We ran HSE06 hybrid DFT on Ti3NiRh2 (P4/mmm, #123) and found that its electronic DOS in a window of about ±0.2 eV centered on the Fermi energy is 0.717 states/eV per atom, its VRH shear modulus G is 48.68 GPa, its modulus of elasticity (Hill average) is 134.9 GPa, its C11 is 239.1 GPa, its C12 is 173.5 GPa and its C13 is 164.5 GPa.
We ran DFT-LDA on ordered Ga0.5Al0.5BN2 (Amm2, #38) (-2.25% biaxial strain in the (001) plane) and found that its calculated band gap is 2.85 eV.
When K2PdH2 (I4/mmm, #139) is calculated with PET-OMat-S (machine-learned potential), the average volume per atom is 21.3 Å3/atom.
When IrSb2 (Fm-3m, #225) is calculated with HISS+SOC, the calculated band gap is 0.00 eV. Measurements on IrSb2 (P21/c) find a band gap of 0.98 eV (polycrystal, from high-temperature transport measurements).
We ran HSE06 hybrid DFT on ordered SrCaMgSb0.5As0.5P (Cm, #8) and found that its average volume per atom is 26.8 Å3/atom.
When Ti3Si (Cmcm, #63) is calculated with HSE06 hybrid DFT, the average volume per atom is 15.3 Å3/atom.
We ran LDA (VWN) on CsAgSe (P4/nmm, #129) and found that its conduction-band effective mass is 0.14 m_e.
We ran r2SCAN+SOC on Hf4InGeN2 (P-6m2) and found that its average volume per atom is 15.9 Å3/atom.
We ran PET-OMat-S (machine-learned potential) on Ti2PdNi3Al2 (P-4m2, #115) (+4.5% shear strain between [001] and [100]) and found that its E_strain is 6.683 meV atom⁻¹ and its shear stress σs is 3.511 GPa.
When IrNiCuAl (F-43m, #216) is calculated with MACE-MPA-0 (machine-learned potential), the VRH shear modulus G is 55.43 GPa, the modulus of elasticity (Hill average) is 152.1 GPa, the C11 is 222.1 GPa, the C12 is 185.2 GPa, the C44 is 111.0 GPa and the polycrystalline Poisson's ratio ν (Hill average) is 0.372.
We ran HLE17 on Mg3CdHg2Se6 (C2/m, #12) and found that its conduction-band effective mass is 0.20 m_e.
When ZrMoSe3Te (P3m1, #156) is calculated with r2SCAN+rVV10, the lowest q = 0 optical phonon frequency ν_opt (minus sign if imaginary) is 20.91 cm⁻¹.